{"formula": "Cu3CoLa4", "sg": "No. 6", "xc": "r2SCAN+rVV10", "volume [Å^3/atom]": 24}
{"formula": "Ba2YTaO6", "sg": "I4/m", "xc": "HSE06", "theoretical direct gap Eg^dir [eV]": 5.08, "theoretical band gap with SOC [eV]": 5.02, "measured": "Ba2YTaO6 (Fm-3m): band gap 4.6 eV (powder, diffuse reflectance)"}
{"formula": "CdZn7Se8", "sg": "F-43m", "xc": "r2SCAN+rVV10", "volume [Å^3/atom]": 23}
{"formula": "YCu2Ga3", "sg": "P6/mmm", "case": "(20-21) surface", "xc": "r2SCAN+rVV10", "surface energy σ [J/m²]": 1.3}
{"formula": "Sn4Cu15", "sg": "No. 220", "xc": "r2SCAN", "ΔHf [eV/atom]": 0.1}
{"formula": "Au2Al2Sn", "sg": "P-3m1", "xc": "r2SCAN", "volumetric mass density [g/cm^3]": 9.21, "ΔE vs. competing phases [meV atom⁻¹]": 117, "atomization energy per atom [eV/atom]": 3.66, "DOS at EF [per eV per atom]": 0.38}
{"formula": "Nb3Ni3Ga2", "sg": "Cmcm", "xc": "r2SCAN", "elastic shear modulus [GPa]": 54, "Young modulus [GPa]": 147}
{"formula": "CrBi14O24", "sg": "No. 1", "xc": "r2SCAN", "ΔHf [eV/atom]": -1.4}
{"formula": "ZrBa2O3", "sg": "No. 71", "case": "(101) slab", "xc": "r2SCAN+rVV10", "surface energy σ [J/m²]": 0.9}
{"formula": "ZnAu3Ba3", "sg": "No. 12", "xc": "r2SCAN+rVV10", "ΔHf [eV/atom]": -0.7}
{"formula": "chalcopyrite CuInSe2", "sg": "I-42d", "xc": "r2SCAN+rVV10", "elastic shear modulus [GPa]": 23, "Young modulus [GPa]": 61, "measured": "shear modulus 21.81 GPa (polycrystal, 295 K, from pulse-echo speeds of sound), Young's modulus 68.8 GPa (chalcopyrite, ultrasound)"}
{"formula": "ordered Ge0.1875Si0.8125", "sg": "No. 1", "case": "(131) slab", "xc": "r2SCAN", "remark": "may be polar", "surface energy σ [J/m²]": 1.6}
{"formula": "Gd2ZnTiO6", "sg": "P21/c", "xc": "r2SCAN+U+rVV10", "maximum on-site magnetic moment [μB]": 6.85, "magnetisation μ0M [T]": 0.00, "energy by which FM order is favored over the best competing order [meV per magnetic atom]": -2}
{"formula": "In2Nb5", "sg": "No. 139", "xc": "r2SCAN", "elastic shear modulus [GPa]": 63, "Young modulus [GPa]": 164}
{"formula": "InRuSc", "sg": "No. 107", "xc": "r2SCAN", "ΔHf [eV/atom]": -0.5}
{"formula": "Ag2TeS3", "sg": "Cc", "xc": "DD-RSH-CAM with spin-orbit coupling", "theoretical smallest vertical gap relative to the band gap Eg, both from DD-RSH-CAM [eV]": 0.00}